{"formula": "Mn2HgGa", "sg": "P4/mmm", "xc": "LDA", "net magnetization [Bohr magnetons per atom]": 1.34}
{"formula": "In8Ge3", "sg": "C2/m", "case": "biaxially strained by +1.2% in the (001) plane", "xc": "GGA-PBEsol", "lattice parameter a [Å]": 10.01, "unit cell dimension b [Å]": 4.765, "unit-cell parameter c [Å]": 11.42, "theoretical density [g/cm^3]": 7.191, "⟨dNN⟩ [Å]": 3.072, "d_min(In–first shell) [Å]": 3.108}
{"formula": "Sr2Sc2O5", "sg": "P4/mmm", "case": "-2% axial strain in the [100] direction", "xc": "GGA-PBEsol", "cell volume per atom [Å3/atom]": 14.2}
{"formula": "B2 NpSe", "xc": "GGA-PBEsol", "enthalpy of formation [eV atom⁻¹]": -0.70}
{"formula": "Au5Zn4Ge", "sg": "P4/mmm", "xc": "GGA-PBEsol", "mean density of states in a window of roughly ±0.2 eV centred on EF [states/eV per atom]": 0.233}
{"formula": "ScPt2Au", "sg": "P4/mmm", "xc": "GGA-PBEsol", "enthalpy of formation [eV atom⁻¹]": -0.94}
{"formula": "In2Al2SeS3", "sg": "C2/m", "case": "C2/m order with 60% unlike pairs", "xc": "MACE-MPA-0 (machine-learned potential)", "VRH shear modulus G [GPa]": 9.31, "Hill-averaged Young's modulus [GPa]": 23.84, "maximum phonon frequency at Γ (simulation cell) [cm-1]": 461.3, "energy per atom referenced to the Cm-ordered phase with 40% unlike pairs [meV/atom]": 0.940, "ν_VRH": 0.280, "polycrystalline P-wave velocity [km s⁻¹]": 3.001}
{"formula": "Sc4AsTeSeS", "sg": "P2/m", "xc": "LDA", "remark": "doubtful", "mean density of states in a window of roughly ±0.2 eV centred on EF [states/eV per atom]": 0.505}
{"formula": "Ti2Pd3Au4", "sg": "C2/m", "xc": "PET-MAD-S 1.6 (machine-learned potential)", "VRH shear modulus G [GPa]": 53.07, "Hill-averaged Young's modulus [GPa]": 142.5, "ν_VRH": 0.342, "polycrystalline P-wave velocity [km s⁻¹]": 3.992, "polycrystalline shear wave velocity [km s⁻¹]": 1.956, "Debye temperature (elastic) [K]": 259.5}
{"formula": "ordered V2Al0.5Ga0.5", "sg": "Cmmm", "xc": "r²SCAN", "enthalpy of formation [eV atom⁻¹]": -0.23}
{"formula": "K2NaUCl6", "sg": "Fm-3m", "xc": "r²SCAN", "largest local spin magnetic moment μ_spin [Bohr magnetons]": 2.901}
{"formula": "KHCl2", "sg": "I4/mcm", "xc": "mBJ", "average electron effective mass [m₀]": 1.51}
{"formula": "half-Heusler YNiSb", "case": "biaxially strained by -0.8% in the (001) plane", "xc": "GGA-PBEsol", "strain-induced change in total energy [meV/atom]": 2.280}
{"formula": "rock-salt NbC", "sg": "Fm-3m", "case": "+1.6% biaxial strain in the (110) plane", "expt.": "unstrained NbC (Fm-3m): band gap 0 eV (a metal, no gap)", "xc": "MS-PBEl", "theoretical electronic band gap [eV]": 0.00}
{"formula": "Co6Al5Si", "sg": "Cmmm", "xc": "SevenNet-l3i5 (machine-learned potential)", "VRH shear modulus G [GPa]": 75.18, "Hill-averaged Young's modulus [GPa]": 198.6, "ν_VRH": 0.321, "polycrystalline P-wave velocity [km s⁻¹]": 6.759, "polycrystalline shear wave velocity [km s⁻¹]": 3.470, "Debye temperature (elastic) [K]": 513.4}
{"formula": "CrGaB2O6", "sg": "R-3", "xc": "PET-OMat-S (machine-learned potential)", "lowest zone-center optical phonon frequency (negative if imaginary) [cm-1]": 217.5}
{"formula": "Cs4CrSnBr12", "sg": "R-3m", "xc": "GGA-PBEsol", "enthalpy of formation [eV atom⁻¹]": -1.36}
{"formula": "V3Ir2", "sg": "P4/mmm", "xc": "r²SCAN", "remark": "doubtful", "unit-cell parameter c [Å]": 17.14}
{"formula": "KMg4As3", "sg": "P4/mmm", "xc": "optPBE-vdW", "reciprocal of the direction-averaged inverse hole effective mass [m₀]": 0.642}
{"formula": "BeCo2Si", "sg": "P4/mmm", "xc": "r²SCAN", "lattice parameter a [Å]": 2.677, "unit-cell parameter c [Å]": 5.222, "theoretical density [g/cm^3]": 6.879, "⟨dNN⟩ [Å]": 2.293}
{"formula": "ordered AgIn0.5Ga0.5O2", "sg": "P-3m1", "xc": "WC", "theoretical Eg^dir [eV]": 1.153}
{"formula": "ZnInGaSe3Te", "sg": "P1", "case": "+2.4% axial strain in the [100] direction", "xc": "GGA-PBEsol", "theoretical Eg^dir [eV]": 1.009}
{"formula": "K2CdCl2Br2", "sg": "I4/mmm", "xc": "SCAN", "cell volume per atom [Å3/atom]": 31.3}
{"formula": "C12H16NiO2S8", "sg": "P-1", "case": "at 4 GPa", "xc": "r2SCAN+D3(BJ)", "remark": "doubtful", "average electron effective mass [m₀]": 1.61}
{"formula": "Zr4MoGa3", "sg": "I4/mcm", "xc": "PET-OMat-S (machine-learned potential)", "cell volume per atom [Å3/atom]": 19.0}
{"formula": "Ca2AgBiS4", "sg": "P2/m", "xc": "r²SCAN", "polycrystalline shear wave velocity [km s⁻¹]": 2.534, "Debye temperature (elastic) [K]": 296.4}
{"formula": "Cu7In", "sg": "Fm-3m", "xc": "LAK", "mean density of states in a window of roughly ±0.2 eV centred on EF [states/eV per atom]": 0.223}
{"formula": "NbWMoS6", "sg": "P3m1", "case": "+3% axial strain in the [11-20] direction", "xc": "r2SCAN+D3(BJ)", "mean density of states in a window of roughly ±0.2 eV centred on EF [states/eV per atom]": 0.293, "strain-induced change in total energy [meV/atom]": 9.473, "uniaxial stress σ (positive in tension) [GPa]": 5.383}
{"formula": "Al3N2As", "sg": "Cmc2_1", "case": "+2.25% (001) biaxial strain, out-of-plane dimension fixed", "xc": "HSE", "theoretical Eg^dir [eV]": 2.866, "reciprocal of the direction-averaged inverse hole effective mass [m₀]": 0.936, "strain-induced change in total energy [meV/atom]": 15.07, "average in-plane normal stress (+ tensile, − compressive) [GPa]": 7.725}
{"formula": "Ti3C2Si", "sg": "P63/mmc", "case": "+2% biaxial strain in the (10-10) plane", "xc": "HSE", "mean density of states in a window of roughly ±0.4 eV centred on EF [states/eV per atom]": 0.258, "strain-induced change in total energy [meV/atom]": 12.92, "average in-plane normal stress (+ tensile, − compressive) [GPa]": 8.514}
{"formula": "CaIr2In2", "sg": "I4/mmm", "case": "+3% axial strain in the [001] direction", "xc": "GGA-PBEsol", "cell volume per atom [Å3/atom]": 21.2}
{"formula": "HfSe3", "sg": "Cmcm", "xc": "MN12-SX", "theoretical Eg^dir [eV]": 1.387}